First-principles data

When Li5Sb4 (I4/mmm, No. 139) is calculated with r2SCAN+rVV10, the volume is 21 Å³/atom.
We ran r2SCAN+rVV10 on CuLaP2 (I4/mmm, No. 139) and found that its volume is 19 Å³/atom.
When SrPd9Sb2P3 (P-62m) is calculated with r²SCAN, the volume is 18 Å³/atom.
We ran r2SCAN+rVV10 on LiC8 (P-3m1, No. 164) and found that its volume is 8 Å³/atom.
When TiNb16Cu (P-31m) is calculated with r²SCAN, the volume is 18 Å³/atom.
When PaNaXe2Br6 (Fm-3m, No. 225) is calculated with r2SCAN+rVV10, the volume is 37 Å³/atom.
We ran r²SCAN on SnPdMg (P63mc, No. 186) and found that its volume is 20 Å³/atom.
We ran r²SCAN on Ga2Cu2Ca (I4/mmm, No. 139) and found that its volume is 18 Å³/atom.
We ran r²SCAN on Hg2GeSe2S2 (P21, No. 4) and found that its volume is 26 Å³/atom.
When LaSb2O4I (P4/mmm, No. 123) is calculated with r2SCAN+rVV10, the volume is 18 Å³/atom.
When TlPd2Y (Fm-3m, No. 225) is calculated with r²SCAN, the volume is 20 Å³/atom.
We ran r²SCAN on Nb5Si3 (pentaniobium trisilicide) (I4/mcm, No. 140) and found that its volume is 16 Å³/atom. In the lab, it shows a volume of 15.91 Å³/atom (diffraction).
When La2O6C4 (C2/m, No. 12) is calculated with r²SCAN, the volume is 13 Å³/atom.
We ran r2SCAN+D4 on monoclinic arsenic telluride and found that its volume is 30 Å³/atom. When As2Te3 (C2/m) is measured, the volume is 28.35 Å³/atom (300 K, diffraction).
When PdAg2I4 (Cmce, No. 64) is calculated with r2SCAN+rVV10, the volume is 31 Å³/atom.
We ran r²SCAN on BeGeN2 (Pna21, No. 33) and found that its volume is 9 Å³/atom.
We ran r²SCAN on Ag2PdY4La2 (I4/mmm, No. 139) (spin polarization neglected) and found that its volume is 27 Å³/atom.
When Cs2S2 (dicesium disulfide) (Pbam, No. 55) is calculated with r2SCAN+rVV10, the volume is 34 Å³/atom. In the lab, Cs2S2 (Immm) shows a volume of 43.97 Å³/atom (diffraction).
When In2TeS (R-3m) is calculated with r²SCAN, the volume is 26 Å³/atom.
We ran r²SCAN on AuBi2PrO4 (P4/mmm, No. 123) and found that its volume is 18 Å³/atom.
We ran PBEsol on BaAg2Ge2 (I4/mmm) and found that its volume is 22 Å³/atom. In the lab, it shows a volume of 22.42 Å³/atom (diffraction).
When Os3TcZr4 (P4/mmm, No. 123) is calculated with r²SCAN, the volume is 18 Å³/atom.
We ran r²SCAN on AgMgP (F-43m, No. 216) and found that its volume is 19 Å³/atom.
When BiSr2Li (Fm-3m, No. 225) is calculated with HSE06, the volume is 34 Å³/atom.